Q: What does r2SCAN give for a (100)-oriented MgZr2Sn surface (I4/mmm, No. 139) (6.5 Å thin film)?
A: The calculated band gap is 0.00 eV.

Q: What does PBEsol+DMFT give for the (10-11) surface of Mn3Sb2 (R-3m) (13.4 Å film)?
A: The calculated band gap is 0.00 eV.

Task: estimate the BEEF-vdW result for a (001)-oriented BaAu2VSe4 surface (I222, No. 23) (8.3 Å thin film).
Answer: calculated band gap 0.00 eV

Task: estimate the MS0 result for a (11-20)-oriented NiAuIn2 surface (P-3m1, No. 164) (8.3 Å thin film).
Answer: calculated band gap 0.00 eV

Task: estimate the BEEF-vdW result for Zr3NbC2N2 (R-3m, No. 166).
Answer: calculated band gap 0.00 eV

Q: What does r2SCAN give for a (10-10) slab of CoPt2O6 (~13 Å thick, indexed on the ordered crystal's axes, outermost O replaced by S)?
A: The calculated band gap is 0.00 eV.

Task: estimate the HISS result for a (100)-oriented YFe2BSi surface (I4mm, No. 107) (3.7 Å thin film).
Answer: calculated band gap 0.00 eV

Q: What does HSE12s give for a (010)-oriented Sc4ZrN5 surface (Immm, No. 71) (8.9 Å thin film)?
A: The calculated band gap is 0.00 eV.

Task: estimate the HSEsol+SOC result for a (100)-oriented Ga2STe2 surface (Imm2, No. 44) (10.3 Å thin film).
Answer: calculated band gap 2.24 eV

Q: What does HSE06 give for YHOS (P21/m, No. 11)?
A: The calculated band gap is 3.71 eV.

Q: What does HSE06 give for a (001)-oriented Ti2AlO5 surface (Cmcm, No. 63) (14.5 Å thin film)?
A: The calculated band gap is 0.00 eV.

Task: estimate the HISS result for a (110)-oriented CaMg4La5 surface (P4/mmm, No. 123) (11.1 Å thin film).
Answer: calculated band gap 0.00 eV

Task: estimate the HSE03 result for a (001)-oriented Ag3Te2 surface (P-421m, No. 113) (10.2 Å thin film).
Answer: calculated band gap 0.00 eV

Task: estimate the HSE06 result for Sr2PdNiAs4 (Pm, No. 6).
Answer: calculated band gap 0.00 eV

Task: estimate the PBE0 result for InAlAsSb (P3m1, No. 156).
Answer: calculated band gap 1.32 eV

Q: What does optB88-vdW give for Rh4Ni (C2/m, No. 12)?
A: The calculated band gap is 0.00 eV.

Task: estimate the PBEsol result for a (110)-oriented pyrite-type RhO2 surface (6.8 Å thin film).
Answer: calculated band gap 0.00 eV

Task: estimate the HSE06+D3(BJ) result for a sheet of NbWS3Se (Pm) (2 layers).
Answer: calculated band gap 0.00 eV

Q: What does PBEsol+DMFT give for a (110) slab of CrMnAl2 (thickness ~10 Å, Ga replacing the outermost Al atoms)?
A: The calculated band gap is 0.00 eV.

Q: What does HSE06 give for a (11-20)-oriented Ti2Mo3 surface (R-3m, No. 166) (13.2 Å thin film)?
A: The calculated band gap is 0.00 eV.

Task: estimate the PBEsol result for a (110)-oriented CoPtCuAl5 surface (P4mm, No. 99) (6.0 Å thin film).
Answer: calculated band gap 0.00 eV

Q: What does LDA give for NbMoAl6 (C2/m)?
A: The calculated band gap is 0.00 eV.

Q: What does AM05 give for a (101) slab of Fe4CoSi (~11 Å thick, indexed on the ordered crystal's axes, outermost Fe replaced by Mn)?
A: The calculated band gap is 0.00 eV.

Task: estimate the PBEsol result for InGaS3 (Cc).
Answer: calculated band gap 1.29 eV
As measured, InGaS3 (P61) has a band gap of 2.73 eV (imaging spectroscopic ellipsometry).

Task: estimate the HSEsol result for the (100) surface of Sr3AsSb (Pmmn) (9.5 Å film).
Answer: calculated band gap 0.82 eV

Task: estimate the HSE06 result for the (001) surface of PuSb (Fm-3m) (6.1 Å film).
Answer: calculated band gap 0.00 eV

Task: estimate the HSE06 result for the (001) surface of NiSe (P42/mnm) (10.7 Å film).
Answer: calculated band gap 0.00 eV

Task: estimate the HSE06 result for Ba2Cu2BiS5 (C2/m).
Answer: calculated band gap 0.00 eV

Q: What does TASK give for a (110)-oriented Fr2Se3 surface (Cmc21, No. 36) (6.5 Å thin film)?
A: The calculated band gap is 2.23 eV.

Task: estimate the HSE06 result for a sheet of NbCr2Se6 (C2/m) (2 layers).
Answer: calculated band gap 0.00 eV

Task: estimate the GW (G₀W₀@PBEsol) result for CuAlSe2 (P42/m, No. 84).
Answer: calculated band gap 3.49 eV
As measured, CuAlSe2 (chalcopyrite, I-42d) has a band gap of 2.71 eV.

Task: estimate the HSE06 result for a (100)-oriented Ca2ZnNAs surface (P21/m, No. 11) (19.0 Å thin film).
Answer: calculated band gap 1.21 eV